Computed values

DFT-PBEsol gives LiAgFeTe2 (C2/m) (at 1.5 GPa) (remark: not the ground state) a magnetization M of 0.62 μ_B/atom.
DFT-PBE gives rhombohedral Al2LaLuO6 (R3, rhombohedral) (biaxially strained by -0.5% in the (0001) plane) an out-of-plane strain normal to (0001) of 0.265 %.
Experiment gives Na3Sb (hexagonal, Na3As type, P63/mmc) a band gap of 1.1 eV (n-type). WC gives orthorhombic Na3Sb (Pmm2, orthorhombic) (under 4 GPa) a calculated band gap of 0.00 eV.
SevenNet-0 (machine-learned potential) predicts that cubic AlCr4CuS8 (F-43m, cubic) (-1% [111] uniaxial strain) has an atomic volume of 17.6 Å^3/atom.
PET-OMAD-S+D3(BJ) (machine-learned potential) gives trigonal ordered GaTe0.25Se0.75 (P-3m1, trigonal) (P-3m1-ordered, unlike-pair fraction 0%) a ΔE relative to the P-3m1 ordered structure (17% unlike pairs) of -0.034 meV/atom.
DFT (r2SCAN) predicts that InSc3O6 (Pm) (at 8 GPa) has a CBM effective mass of 0.54 mₑ.
DFT (LDA) predicts that O3-CoNaO2 has a CBM effective mass of 1.05 mₑ.
optB88-vdW gives trigonal AlAs5BiGa5 (P3m1, trigonal) an E_form of -0.27 eV/atom.
BLYP gives a 2D slab of MoPtS4 an electronic DOS in a window of about ±0.2 eV centered on the Fermi energy of 0.794 states/eV per atom.
DFT-PBE gives tetragonal Se2SnZn (I4/mcm, tetragonal) a calculated band gap of 0.00 eV.
HSE06@PBE predicts that Zr5SiN8 (I-4) has a calculated band gap of 2.55 eV.
As measured, MnPd (P4/mmm) has a volume of 14.84 Å³/atom (diffraction). MACE-MPA-0 (machine-learned potential) gives L10 MnPd (P4/mmm, tetragonal) (remark: not the ground state; doubtful: it relaxed to a cell whose proportions differ from the given one's by over 8%) an atomic volume of 15.2 Å^3/atom.